TiAu4Zn3 (P4/mmm) was studied in SG4, where its average volume per atom equals 15.6 A^3/atom.
RbKNb2O6 (Amm2) was studied in SevenNet-l3i5 (machine-learned potential), where its average volume per atom equals 14.1 A^3/atom.
Au9In4 (P-43m) (biaxial ε∥ = -1.5%, (001) plane) was studied in r2SCAN, where its average volume per atom equals 18.7 A^3/atom. Experiment gives unstrained Au9In4 (P-43m) a volume of 18.34 Å³/atom (diffraction).
Within SevenNet-0 (machine-learned potential), Co5CuIn6 (Cmmm) is found to have an average volume per atom of 15.5 A^3/atom.
Ba2AuCuAs2 (P-6m2) (at 6 GPa) was studied in r2SCAN, where its average volume per atom equals 24.2 A^3/atom.
wurtzite magnesium sulphide (wurtzite input cell) was studied in PET-OMAD-S (machine-learned potential), where its average volume per atom equals 22.5 A^3/atom. In experiments on MgS (Fm-3m), the volume is 17.61 Å³/atom (diffraction).
CSi7 (P-4m2) (+1.5% axial strain in the [110] direction) was studied in GFN1-xTB (tight binding), where its average volume per atom equals 18.9 A^3/atom.
Within PET-OMat-S (machine-learned potential), RbCoS2 (R-3m) is found to have an average volume per atom of 19.7 A^3/atom.
Ba6SSe3Te2 (C2/m) (biaxial ε∥ = -0.8%, (100) plane) was studied in HSE06, where its average volume per atom equals 37.7 A^3/atom.
HfAuZn4 (P6/mmm) was studied in r2SCAN, where its average volume per atom equals 15.7 A^3/atom.
Within HSE06, Mg3Cu2In2 (R-3m) is found to have an average volume per atom of 19.4 A^3/atom.
CS14 (R-3m) (at 1.5 GPa) was studied in LDA, where its average volume per atom equals 20.2 A^3/atom. As measured, CS14 (R-3m) at ambient pressure has a volume of 25.30 Å³/atom (diffraction).
LiCuZnHfS4 (P222) (-1% axial strain in the [010] direction) was studied in r2SCAN, where its average volume per atom equals 20.3 A^3/atom.
Mg2TeSe5 (C2/c) was studied in r2SCAN, where its average volume per atom equals 25.6 A^3/atom.
Within PBEsol+D3(BJ), Cd3GeO4 (P1) is found to have an average volume per atom of 15.7 A^3/atom.
Zr2NiSbP (P63/mmc) was studied in r2SCAN, where its average volume per atom equals 18.4 A^3/atom.